Computed values

TaGeAs (space group P3212)
functional: HSE12s
bulk elastic modulus: 164 GPa

PbCd2ZnSe4 (space group Pm), +1.2% biaxial strain in the (001) plane
functional: HSE
mean atomic volume: 29.5 Å³ per atom

Sc2InAlN4 (space group R-3m), -1.5% biaxial strain in the (0001) plane
functional: rMS-RPBEl
mean atomic volume: 10.9 Å³ per atom

MgNb2B6 (space group P6/mmm)
functional: DFT-LDA
E_form: -0.64 eV per atom

GeSb2S4 (space group R-3m), -3% biaxial strain in the (0001) plane
functional: rVV10
strain-induced change in total energy: 15.16 meV atom⁻¹
mean in-plane stress (negative in compression): -3.489 GPa

Cd2Zn2STe3 (space group Pm)
functional: PET-OMat-S (machine-learned potential)
E_form: -0.45 eV per atom

MgAlB4 (space group P6/mmm), 1 + 1 superlattice
functional: optB88-vdW
mean atomic volume: 9.0 Å³ per atom

HfZrTiSe6 (space group P312)
functional: BEEF-vdW
elastic stiffness constant C33: 14.08 GPa
elastic stiffness constant C44: 3.50 GPa
VRH Poisson's ratio: 0.222

MgAlGaO4 (space group Cmc21)
functional: GGA-PBEsol
highest Gamma-point phonon wavenumber of the calculated cell: 753.3 cm-1
energy of mixing ΔE_mix (reference states: MgAl2O4 and MgGa2O4, both in space group Cmcm): 5.887 meV atom⁻¹

Cs2K2ZnSb2 (space group R-3m)
functional: DFT-LDA
θD^el: 134.6 K

Ti3Ga2 (space group R-3m)
functional: WC
net magnetic moment μ: 0.20 μB/atom

RbNa2P (space group Fm-3m)
functional: GGA-PBEsol
conduction-band effective mass: 0.11 m_e

Fr2Cs2CuBr3 (space group Cmmm)
functional: vdW-DF2
energy of mixing ΔE_mix (reference states: Fr4CuBr3 and Cs4CuBr3, both in space group Cmmm): 0.992 meV atom⁻¹

marcasite-type nickel diselenide
functional: DFT-LDA
mean atomic volume: 16.9 Å³ per atom
experiment: NiSe2 (Pa-3): volume = 17.67 Å³/atom (diffraction)

K2ThCu2S4 (space group C2/m), +0.5% biaxial strain in the (100) plane
functional: CAM-B3LYP+SOC
calculated band gap: 4.85 eV
experiment: unstrained K2ThCu2S4 (C2/m): band gap = 2.17 eV (optical measurement)

Cd5SeTe4 (space group R3m)
functional: HISS
calculated minimum direct energy gap: 1.556 eV
harmonic mean of the directional hole effective masses: 0.264 m_e
experiment: Cd5SeTe4 (alloy, F-43m): band gap = 1.43 eV (photoluminescence)

YPt2Ag (space group I4/mmm)
functional: GGA-PBEsol
product of resistivity and electron mean free path, averaged over directions: 15.62 10⁻¹⁶ Ω m²
ρ0λ within the basal plane: 15.73 10⁻¹⁶ Ω m²
out-of-plane (c-axis) ρλ product: 15.42 10⁻¹⁶ Ω m²
VRH Poisson's ratio: 0.325
polycrystalline longitudinal sound velocity: 4.123 km s⁻¹
aggregate shear-wave velocity VS: 2.101 km s⁻¹

ZrHf2CuN (space group P4/mmm)
functional: DFT-LDA
density of states within about 0.2 eV of the Fermi energy: 0.491 states/eV per atom

Au2ZnSiS4 (space group I-42m)
functional: RS-DDH
calculated minimum direct energy gap: 1.296 eV

InGa3As2Sb2 (space group R3m)
functional: PET-MAD-S 1.6 (machine-learned potential)
wavenumber of the lowest-lying optical phonon at the Brillouin zone centre (negative if imaginary): 39.36 cm-1

BaMg2Ag2 (space group I4/mmm)
functional: r²SCAN
E_form: -0.21 eV per atom

SnCSi (space group Imm2), +2.4% biaxial strain in the (001) plane, other dimensions held
functional: r²SCAN
average nearest-neighbour interatomic distance: 2.187 Å
smallest first-neighbour distance of carbon: 2.058 Å
distance from C to its farthest first-shell neighbor: 2.267 Å

InPS2Se2 (space group C2)
functional: B1WC
calculated minimum direct energy gap: 3.180 eV

CaAuSb (space group P63mc), +2.4% uniaxial strain along [1-100], other dimensions held
functional: r²SCAN
density of states within about 0.2 eV of the Fermi energy: 0.035 states/eV per atom
strain-induced change in total energy: 5.964 meV atom⁻¹
axial stress under uniaxial loading (tensile positive): 3.071 GPa